{"formula": "HfZrSe₃Te", "sg": "P2₁/m, monoclinic", "xc": "PBE+D3(BJ)", "mean spacing of the layers [Å]": 6.239}
{"formula": "rock-salt aluminium nitride", "case": "Se on the N site, 1 in 16", "xc": "PBEsol", "lattice constant a [Å]": 4.159, "mean distance from the doped site to its 6 nearest neighbours [Å]": 2.289, "change in volume per atom [%]": 8.384}
{"formula": "MnP-type platinum monosilicide(0 1 0) surface", "case": "3.6 Å film", "xc": "r²SCAN+rVV10", "remark": "doubtful: it includes the strain energy of another functional's geometry", "surface energy [J/m2]": 1.5}
{"formula": "SnGe₂", "sg": "P3m1, trigonal", "xc": "WC", "density of states within about 0.2 eV of the Fermi level [states/eV per atom]": 0.056}
{"formula": "LaMg₄Si₃", "sg": "P4/mmm, tetragonal", "case": "Sb on the Si site (8-fold site), 1 in 12", "xc": "PBE+D3(BJ)", "density of states within about 0.4 eV of the Fermi level [states/eV per atom]": 0.304}
{"formula": "NaHg", "sg": "Cmcm", "case": "(001) surface, 8.0 Å film", "xc": "PBEsol", "remark": "doubtful: it includes the strain energy of another functional's geometry", "surface energy [J/m2]": 0.3}
{"formula": "WMo₃Se₃Te₅", "sg": "Pm, monoclinic", "case": "neutral Se vacancy (next to 2 Mo and 1 W), 24-atom cell, from the pure elements", "xc": "PBE+D3(BJ)", "defect formation energy [eV]": 2.6}
{"formula": "TaW2MoN4", "sg": "P3m1", "case": "neutral Mo-on-W antisite (site 1 of 2), 32-atom cell, from the pure elements", "xc": "PBE", "defect formation energy [eV]": -0.3}
{"formula": "CeRu₂Si₂", "sg": "I4/mmm, tetragonal", "measured": "a = 4.19, c = 9.78 Å", "xc": "PBEsol", "lattice constant a [Å]": 4.154, "lattice constant c [Å]": 9.602}
{"formula": "VHfZrNbO₈", "sg": "I4̄, tetragonal", "xc": "MACE-MPA-0 (machine-learned potential)", "highest zone-centre vibration of the computed cell [cm⁻¹]": 757.0}
{"formula": "Zr₃TiN₂", "sg": "Amm2, orthorhombic", "xc": "LDA", "remark": "doubtful: it includes the strain energy of another functional's geometry", "energy of formation [eV/atom]": -1.6}
{"formula": "PbSiGe₂(112̄0) surface", "sg": "P3m1, trigonal", "case": "10.4 Å film", "xc": "r2SCAN", "ionization energy [eV]": 4.8}
{"formula": "In₂GaAlAs₄", "sg": "R3m, rhombohedral", "case": "neutral antisite Al on the As sublattice (next to 1 Ga and 3 In), 32-atom cell, from the pure elements", "xc": "PET-OMat-S (machine-learned potential)", "defect formation energy [eV]": 2.0}
{"formula": "FeNiSi₂(1 0 0) surface", "sg": "P2₁, monoclinic", "case": "13.4 Å film", "xc": "PBE", "remark": "doubtful", "work function [eV]": 4.6}
{"formula": "n = 2 Ruddlesden–Popper Sr₃Ti₂O₇", "case": "La on the Sr site (12-fold site), 1 in 6", "xc": "PBEsol", "remark": "doubtful: it includes the strain energy of another functional's geometry", "substitution energy [eV]": -0.5}
{"formula": "TiWAl₄(0 1 0) surface", "sg": "Amm2, orthorhombic", "case": "3.8 Å film", "xc": "PBEsol", "surface energy [J/m2]": 2.0}
{"formula": "1T-stannic sulfide", "case": "free-standing 2D crystal, 2 layers", "measured": "SnS2 (P-3m1): electron affinity = 4.16 eV (single crystal, 300 K, slight surface contamination, possible band bending, XPS and IPES)", "xc": "LDA", "electron affinity [eV]": 5.6}
{"formula": "SrPtZnGa(112̄0) surface", "sg": "R3m, rhombohedral", "case": "6.5 Å film", "xc": "PBEsol", "work function [eV]": 2.9}
{"formula": "PdSe2", "sg": "Pa-3", "case": "Bi substituting for Se, 1 in 16", "xc": "rVV10", "density of states within about 0.4 eV of the Fermi level [states/eV per atom]": 0.565}
{"formula": "spinel Si₂GeN₄", "xc": "PBE+D3(BJ)", "remark": "doubtful: it includes the strain energy of another functional's geometry", "energy of formation [eV/atom]": -0.9}
{"formula": "ZrCuSn₂(1 0 0) surface", "sg": "P4/nmm, tetragonal", "case": "4.1 Å film", "xc": "PBEsol", "calculated band gap [eV]": 0.0}
{"formula": "Zr₃Co₂Ni₂Si₅", "sg": "Pmm2, orthorhombic", "case": "Mn on the Co site (next to 6 Si and 2 Zr), 25% Mn", "xc": "PBE", "density of states within about 0.4 eV of the Fermi level [states/eV per atom]": 0.389}
{"formula": "BC₂N", "sg": "P222₁, orthorhombic", "case": "neutral N interstitial, under -0.8% of biaxial strain in the (010) plane, 64-atom cell, from the pure elements", "xc": "r2SCAN", "defect formation energy [eV]": 8.2}
{"formula": "β-trisilicon tetranitride", "measured": "formation enthalpy = -828 kJ/mol (powder, 298.15 K, fluorine combustion calorimetry)", "xc": "PBEsol", "energy of formation [eV/atom]": -1.4}
{"formula": "L10 MnGa", "sg": "P4/mmm, tetragonal", "case": "neutral antisite Ga on the Mn sublattice, 32-atom cell", "xc": "PBEsol", "density of states within about 0.4 eV of the Fermi level [states/eV per atom]": 0.527, "spin polarisation near the Fermi level [%]": -28.68, "net spin moment of the cell [μB]": 35.76, "largest spin moment on one atom [μB]": 2.565}
{"formula": "HfTi₃O₈", "sg": "C2/m, monoclinic", "xc": "SevenNet-l3i5+D3(BJ) (machine-learned potential)", "volume [Å³/atom]": 11}
{"formula": "RuVO₄(1 0 0) surface", "sg": "Cmmm, orthorhombic", "case": "6.5 Å film", "xc": "PBEsol", "work function [eV]": 5.2}
{"formula": "MgCdSSe", "sg": "P3m1", "case": "neutral Mg-on-Cd antisite, 36-atom cell, from the pure elements", "xc": "PBE", "defect formation energy [eV]": -1.4}
{"formula": "manganese metastannate", "sg": "R3c, rhombohedral", "xc": "PBEsol", "remark": "not the ground state", "largest spin moment on one atom [μB]": 4.305}
{"formula": "CoNiTiSnO₆", "sg": "R3, rhombohedral", "xc": "PBEsol", "net moment [μB/atom]": 0.5}
{"formula": "NbTi3O8", "sg": "Cmmm", "case": "In substituting for Ti (site 1 of 2), 1 in 6", "xc": "r2SCAN", "remark": "doubtful", "density of states within about 0.4 eV of the Fermi level [states/eV per atom]": 0.221}
{"formula": "InGaBi2", "sg": "P3m1", "case": "(11-20) surface, 9.2 Å film", "xc": "PBE", "calculated smallest direct gap [eV]": 0.573}